First-principles data

formula, symmetry, measured, functional, volume [Å³ per atom]
potassium iridium oxide (KIr4O8), "I4/m, no. 87", "volume = 12.23 Å³/atom (110 K, diffraction)", DFT-r2SCAN, 12.2
S3SeZn4, "Pmn21, no. 31", -, HSEsol, 20.0
chalcopyrite magnesium silicon diphosphide, -, volume = 20.65 Å³/atom (diffraction), HSEsol, 20.5
magnesium ruthenium germanide (Mg2RuGe), "Fm-3m, no. 225", -, r2SCAN+rVV10, 15.9
MgGaH5, Pnma, -, r2SCAN+rVV10, 11.6
MoZn3 intermetallic, "Pm-3m, no. 221", -, revTPSS, 13.7
AsCuO4Pb, "P-1, no. 2", -, HSE06+D3, 14.8
half-Heusler zirconium nickel stannide, "F-43m, no. 216", volume = 19.04 Å³/atom (diffraction), DFT-r2SCAN, 19.1
OSb2Se2, "C2/m, no. 12", -, r2SCAN+rVV10, 24.0
Ti2AlSi3, Amm2, -, DFT-PBEsol, 14.3
Ca3STe2, "C2/c, no. 15", -, r2SCAN+rVV10, 28.9
Hf3ZrN, Cm, -, r2SCAN+rVV10, 18.6
KO6SbW, "Ima2, no. 46", -, r2SCAN+rVV10, 15.1
strontium rhodium boride (SrRh2B2), "Fddd, no. 70", volume = 15.02 Å³/atom (diffraction), DFT-r2SCAN, 15.1
lead bismuth selenide (Pb2Bi2Se5), "P-3m1, no. 164", -, HSE06+D3, 27.5
MgNiGe, Pnma, "volume = 15.25 Å³/atom (293 K, diffraction)", r2SCAN+rVV10, 14.8
holmium cobalt germanide (HoCoGe), "Pnma, no. 62", -, DFT-r2SCAN, 17.3
niobium cobalt germanide (Nb9Co4Ge), "I4/mcm, no. 140", -, DFT-r2SCAN, 15.6
sodium samarium sulfide (NaSmS2), "R-3m, no. 166", -, DFT-r2SCAN, 23.7
rock-salt MgS, Fm-3m, volume = 17.61 Å³/atom (diffraction), r2SCAN+rVV10, 17.5
hafnium diantimonide, "P4/nmm, no. 129", HfSb2 (Pnnm): volume = 24.00 Å³/atom (diffraction), vdW-DF-cx, 23.7
KAl2Ge2, I4/mmm, -, DFT-r2SCAN, 24.3
GeLa4S3, "I4/mmm, no. 139", -, DFT-r2SCAN, 27.0
NaAg3Ga2 intermetallic, "P6/mmm, no. 191", -, DFT-r2SCAN, 19.6